Computed values

barium calcium mercury germanide (BaCaHg<sub>2</sub>Ge<sub>2</sub>) [P-6m2, no. 187], superlattice, 2/2 stacking by DFT-PBEsol → atomic volume 26.2 Å³/atom
Be8CoIrAl2 [P-4m2], 2 + 2 superlattice by hybrid DFT (HSE06) → atomic volume 9.0 Å³/atom
In4TeS [Amm2] by PET-MAD-S 1.6 (machine-learned potential) → E<sub>form</sub> -0.31 eV per atom
bismuth oxide (Bi<sub>2</sub>O<sub>3</sub>) [P-3m1, no. 164] by BLYP → theoretical band gap 1.15 eV [experimental value: Bi2O3 (phase not stated): band gap = 2.8 eV (n-type electrode)]
MoNi<sub>3</sub>Cu<sub>2</sub>Pd<sub>2</sub> intermetallic [Pmm2, no. 25], superlattice, 1/1 stacking by hybrid DFT (HSE06) → theoretical band gap 0.00 eV
YSrO<sub>2</sub>Br [I4mm, no. 107] by vdW-DF2 → harmonic mean of the directional hole effective masses 2.475 mₑ
W<sub>2</sub>IrRh intermetallic [Pmma, no. 51], superlattice, 1/1 stacking by AM05 → E<sub>form</sub> -0.25 eV per atom
HfTaCr<sub>4</sub> intermetallic [F-43m, no. 216] by MACE-MPA-0 (machine-learned potential) → atomic volume 14.5 Å³/atom
tantalum disilicide (TaSi<sub>2</sub>) [Fddd, no. 70] by PET-OMat-S (machine-learned potential) → atomic volume 14.7 Å³/atom [experimental value: TaSi2 (P6422): volume = 14.47 Å³/atom (diffraction)]
PbAt<sub>2</sub>, nanosheet by HISS+SOC → theoretical minimum direct band gap 1.627 eV
IrPtAl<sub>2</sub> intermetallic [Fm-3m, no. 225], superlattice, 1/1 stacking by RPA@r2SCAN → E<sub>form</sub> -0.89 eV per atom
Fe4InGa [P-3m1], 1 + 1 superlattice by DFT (LDA) → E<sub>form</sub> 0.06 eV per atom
SnMgSi<sub>2</sub>O<sub>6</sub>, nanosheet by rev-vdW-DF2 (remark: doubtful) → conduction band minimum below the vacuum level 1.57 eV
V<sub>5</sub>Ru intermetallic [Cmmm, no. 65] by r2SCAN+SOC → density of states within about 0.4 eV of the Fermi energy 1.012 states/eV per atom
TiRhCu<sub>2</sub>Ni<sub>2</sub> intermetallic [Imm2, no. 44], superlattice, 1/1 stacking by DFT (r2SCAN) → bulk elastic modulus 205 GPa
lanthanum gold oxide (LaAuO<sub>3</sub>) [Ama2, no. 40] by TASK → median energy of optical transitions 7.281 eV